Computed values

## Pt4Pd5 [I4/mmm, tetragonal], external pressure of 4 GPa
EAM (force field) results
volume: 14.9 Å³/atom

## Sn3Pb3S2Te4 [Pm, monoclinic], uniaxial strain ε = -0.5% along [100]
HSE06 results
volume: 31.1 Å³/atom

## Cs2LiCrH6 [P-3m1, trigonal], collinear AFM, moments changing sign from one (10-10) plane to the next
r2SCAN results
volume: 16.9 Å³/atom

## HfPt2S6 [P-31m, trigonal]
LDA results
volume: 19.6 Å³/atom

## manganese selenide [P6_3/mmc, hexagonal]
PBEsol results
remark: not the ground state
volume: 17.3 Å³/atom
observed: MnSe (P63mc): volume 24.70 Å³/atom (diffraction)

## Ba2SrWO6 [C2/m, monoclinic], (010) plane strained biaxially by +2.25%
HSE06 results
volume: 16.2 Å³/atom

## HfRh4In2Si [P4/mmm, tetragonal], (001) plane strained biaxially by -2%
PBEsol results
volume: 15.2 Å³/atom

## Ag2Al3 [I4/mmm, tetragonal]
PBEsol results
volume: 16.6 Å³/atom

## W2Rh2CoAl5 [P1, triclinic], P1 ordering
PBEsol results
volume: 13.7 Å³/atom

## Ba2TlPCl2 [P-6m2, hexagonal], (0001) plane strained biaxially by +3%
MACE-MPA-0 (machine-learned potential) results
volume: 37.7 Å³/atom

## Ba2SrI6 [P-62m, hexagonal]
PBEsol results
volume: 38.5 Å³/atom

## ScAl2N3 [Amm2, orthorhombic]
HSE06 results
volume: 11.0 Å³/atom

## BaCaAl4Se4Te4 [C222]
r2SCAN results
volume: 31.1 Å³/atom

## Li2SnGeSe4 [Cm, monoclinic]
SevenNet-0 (machine-learned potential) results
remark: doubtful: it relaxed to a cell whose proportions differ from the given one's by over 8%
volume: 25.4 Å³/atom

## Zn3Hg3Se5Te [C2/m, monoclinic]
PBEsol results
remark: doubtful: this method may have relaxed the cell to another structure than the given one
volume: 21.6 Å³/atom

## Nb4Ir3Rh [Pmmm, orthorhombic]
PET-OMat-S (machine-learned potential) results
volume: 16.2 Å³/atom

## Zn3SnSi2O8 [C2/m, monoclinic]
r2SCAN results
volume: 12.6 Å³/atom

## SnSeS [P-3m1]
rev-vdW-DF2 results
volume: 24.6 Å³/atom

## Hf2Fe2Zn [Immm, orthorhombic]
PBEsol results
volume: 15.2 Å³/atom

## Ge7S2Se2Te3 [R-3m, rhombohedral]
MACE-MPA-0 (machine-learned potential) results
volume: 23.7 Å³/atom

## Ni2Al3 [I4/mmm, tetragonal], uniaxial strain ε = +1.2% along [100]
MEAM (force field) results
volume: 12.8 Å³/atom

## PtSbSe [P213]
MS-PBEl results
volume: 21.3 Å³/atom

## NbPtAg3Pd [P1, triclinic]
r2SCAN results
volume: 16.4 Å³/atom

## Sc2FeIn4Sn2 [I4/mmm, tetragonal]
r2SCAN results
volume: 22.3 Å³/atom

## ScGa3Al2N6 [C222]
PBEsol results
volume: 11.5 Å³/atom

## iridium monosilicide [Pmmn, orthorhombic]
MACE-MPA-0 (machine-learned potential) results
volume: 13.5 Å³/atom
observed: IrSi (Pnma): volume 13.99 Å³/atom (diffraction)

## Nb3Au2 [I4/mmm], -1.5% uniaxial strain along [001]
OFR2 results
volume: 17.3 Å³/atom
observed: unstrained Nb3Au2 (I4/mmm): volume 17.34 Å³/atom (diffraction)

## MgAu2Ga [P6_3/mmc, hexagonal], (11-20) plane strained biaxially by +1.5%
PBEsol results
volume: 18.3 Å³/atom
observed: unstrained MgAu2Ga (P63/mmc): volume 17.91 Å³/atom (297 K, diffraction)

## Pb4SnS2Se3 [R-3m, rhombohedral]
HSE06 results
volume: 27.8 Å³/atom

## Pt3HfTeSe7 [P3m1, trigonal], external pressure of 1 GPa
rev-vdW-DF2 results
volume: 22.0 Å³/atom

## Na2Pt4SeS5 [Cm, monoclinic]
PET-OMat-S (machine-learned potential) results
volume: 21.6 Å³/atom

## WCoPt2 [I4/mmm, tetragonal], collinear AFM, moments changing sign from one (001) plane to the next
PBEsol results
volume: 13.8 Å³/atom